First-principles data

| Compound | Symmetry | System | Method | Average volume per atom [Å^3/atom] | experimental value |
|---|---|---|---|---|---|
| O2SeSrZr | P4mm | - | DFT-r2SCAN | 20 | - |
| Cd2MgO4Zn | R3m | - | DFT (LDA) | 14 | - |
| NaMgTlF4 | I4mm | - | optB88-vdW | 15 | - |
| CaKP | P-62m | - | DFT-PBEsol | 27 | - |
| CuNbRhW | Pmm2 | - | PET-OMat-S (machine-learned potential) | 15 | - |
| caesium hexafluorohafnate (Cs2HfF6) | Fm-3m | - | DFT-PBEsol | 21 | Cs2HfF6 (P-3m1): volume 19.65 Å³/atom (diffraction) |
| Pd3Zr | Pm-3m | - | optB88-vdW | 16 | Pd3Zr (P63/mmc): volume 15.74 Å³/atom (diffraction) |
| H5IrSr2 | I4mm | - | N12-SX | 14 | - |
| La3Te2S | P-3m1 | at 6 GPa | PET-OMat-S (machine-learned potential) | 28 | - |
| MgCd4Se5 | I-4 | - | DFT-HSE06 | 28 | - |
| TiPdZn2 | Imm2 | - | DFT-PBEsol | 14 | - |
| O6SbSnTa | C2 | - | DFT-r2SCAN | 13 | - |